[DFT (r2SCAN)] PtSn4 [Ccce], +0.5% uniaxial strain along [100]: mean atomic volume = 24.0 Å³ per atom; vs measured: unstrained PtSn4 (Ccce): volume = 23.39 Å³/atom (diffraction)
[PET-OMat-S (machine-learned potential)] CsMg2PRbSb [P-3m1]: mean atomic volume = 36.3 Å³ per atom
[hybrid DFT (HSE06)] CaCdSi2Zn [I-4m2]: mean atomic volume = 20.1 Å³ per atom
[hybrid DFT (HSE06)] Au3NbS3Se [R3m]: mean atomic volume = 26.6 Å³ per atom
[DFT (PBEsol)] AgNi2Sn6 [C2/m], +0.75% biaxial strain in the (001) plane: mean atomic volume = 21.0 Å³ per atom
[DFT (r2SCAN)] CuPtZr4 [I422], -2% biaxial strain in the (100) plane: mean atomic volume = 19.4 Å³ per atom
[DFT (PBEsol)] MnNi5 [Cmmm]: mean atomic volume = 10.7 Å³ per atom
[DFT (PBEsol)] Ge2MnO5 [P-1] (remark: not the ground state): mean atomic volume = 10.6 Å³ per atom
[EDIP (force field)] 27H-CSi [P3m1], +1% uniaxial strain along [11-20]: mean atomic volume = 10.4 Å³ per atom; vs measured: unstrained CSi (R3m): volume = 10.34 Å³/atom (diffraction)
[DFT (r2SCAN)] GaN4Sc2Y [P1], Cm order with 46% unlike pairs: mean atomic volume = 11.9 Å³ per atom
[SevenNet-l3i5 (machine-learned potential)] Fe3Pt8 [C2/m]: mean atomic volume = 14.6 Å³ per atom
[DFT-LDA] In2MgO6Sn [P-3m1] (remark: doubtful: it relaxed to a cell whose proportions differ from the given one's by over 8%): mean atomic volume = 12.6 Å³ per atom
[PET-OMat-S (machine-learned potential)] Nb4V [I4/m]: mean atomic volume = 17.4 Å³ per atom
[DFT (r2SCAN)] half-Heusler NiSbY, +0.8% biaxial strain in the (001) plane: mean atomic volume = 21.4 Å³ per atom; vs measured: unstrained NiSbY (F-43m): volume = 20.96 Å³/atom (diffraction)
[SOGGA] Al5MnNi2 [I4/mmm]: mean atomic volume = 12.9 Å³ per atom
[DFT-LDA] Pb4S3 [R-3m]: mean atomic volume = 25.1 Å³ per atom
[DFT (PBEsol)] AlBGa3Sb5 [R3m], +3% biaxial strain in the (0001) plane: mean atomic volume = 27.7 Å³ per atom
[DFT (PBEsol)] AgCoRu6 [Pm-3]: mean atomic volume = 13.7 Å³ per atom
[SevenNet-0 (machine-learned potential)] Eu2SeSnTe2 [Imm2]: mean atomic volume = 33.3 Å³ per atom
[DFT (PBEsol)] Co3CuPt [R3m], at 10 GPa: mean atomic volume = 11.4 Å³ per atom
[hybrid DFT (HSE06)] Co3SiTi2 [P6_3/mmc]: mean atomic volume = 11.9 Å³ per atom
[optB88-vdW] ClLi4N [R-3m], +1.5% biaxial strain in the (10-10) plane: mean atomic volume = 12.8 Å³ per atom
[DFT (PBEsol)] Ta4Rh [I4/m]: mean atomic volume = 16.8 Å³ per atom
[DFT (PBEsol)] Mn2Mo3Ni3Pt2 [P4/mmm], +1% biaxial strain in the (110) plane: mean atomic volume = 13.3 Å³ per atom